* CaLaPdCu (space group Amm2): DFT (PBEsol) (remark: without LO-TO splitting) top zone-centre optical mode 183 cm⁻¹
* Fe4HfSi3 (space group P4/mmm), (001) in-plane biaxial strain of -3%, no out-of-plane cell relaxation: DFT (PBEsol) (remark: without LO-TO splitting) top zone-centre optical mode 468 cm⁻¹
* LiAgGa2S4 (space group I-4): DFT (PBEsol) (remark: without LO-TO splitting) top zone-centre optical mode 369 cm⁻¹
* ordered InP0.75As0.25 (space group R3m): DFT (PBEsol) (remark: without LO-TO splitting) top zone-centre optical mode 324 cm⁻¹
* Sc2IrCu (space group Fm-3m): DFT-LDA (remark: without LO-TO splitting) top zone-centre optical mode 280 cm⁻¹
* Ag2ZnPbTe4 (space group I-42m), P = 2 GPa: MACE-MPA-0 (machine-learned potential) (remark: without LO-TO splitting) top zone-centre optical mode 185 cm⁻¹
* K2Mg2Si2O7 (space group P-31m): DFT (PBEsol) (remark: without LO-TO splitting) top zone-centre optical mode 920 cm⁻¹
* Ga2AlP3 (space group P63mc): DFT (r2SCAN) (remark: without LO-TO splitting) top zone-centre optical mode 470 cm⁻¹
* Ga (space group Cmcm): PET-OMat-S (machine-learned potential) (remark: doubtful: it relaxed to a cell whose proportions differ from the given one's by over 8%; without LO-TO splitting) top zone-centre optical mode 169 cm⁻¹ [measured: Ga (Cmce): highest zone-centre phonon = 246 cm⁻¹ (Raman scattering)]
* GeS2 (space group P3121), -1.5% biaxial strain in the (0001) plane: hybrid DFT (HSE06) (remark: without LO-TO splitting) top zone-centre optical mode 423 cm⁻¹
* ZrIn3 (space group I4/mmm), +2.4% (001) biaxial strain: DFT (PBEsol) (remark: without LO-TO splitting) top zone-centre optical mode 164 cm⁻¹
* BaCaBiBr (space group R-3m): DFT (r2SCAN) (remark: without LO-TO splitting) top zone-centre optical mode 170 cm⁻¹
* HfSn2Se6 (space group C2/m): rVV10 (remark: without LO-TO splitting) top zone-centre optical mode 216 cm⁻¹
* In2B5P3As4 (space group R3m): PET-OMAD-S (machine-learned potential) (remark: without LO-TO splitting) top zone-centre optical mode 740 cm⁻¹
* ordered BeS0.5Se0.5 (space group I-42d), P = 4 GPa: DFT (r2SCAN) (remark: without LO-TO splitting) top zone-centre optical mode 664 cm⁻¹
* BaAl2Se2Te2 (space group Cccm), -2% [100] uniaxial strain: DFT (PBEsol) (remark: without LO-TO splitting) top zone-centre optical mode 400 cm⁻¹
* Ti3Mo5 (space group Cmmm): DFT (PBEsol) (remark: without LO-TO splitting) top zone-centre optical mode 278 cm⁻¹
* ordered PbSe0.5Te0.5 (space group I-42d): DFT (r2SCAN) (remark: without LO-TO splitting) top zone-centre optical mode 121 cm⁻¹
* Ta2Se3 (space group P21/m), +1.2% biaxial strain in the (100) plane: DFT (r2SCAN) (remark: without LO-TO splitting) top zone-centre optical mode 277 cm⁻¹
* K3NbS4 (space group I-43m), on the lattice of Tl3NbS4: DFT (r2SCAN) (remark: without LO-TO splitting) top zone-centre optical mode 415 cm⁻¹
* ordered LiIn0.5Ga0.5S2 (space group I-4): DFT (r2SCAN) (remark: without LO-TO splitting) top zone-centre optical mode 386 cm⁻¹
* SnHg4Se5 (space group I-4): hybrid DFT (HSE06) (remark: without LO-TO splitting) top zone-centre optical mode 167 cm⁻¹
* MnPbO3 (space group R-3): DFT (r2SCAN) (remark: without LO-TO splitting) top zone-centre optical mode 693 cm⁻¹
* arsenic selenide (space group C2/m), +3% uniaxial deformation along [100], cell otherwise fixed: rVV10 (remark: without LO-TO splitting) top zone-centre optical mode 227 cm⁻¹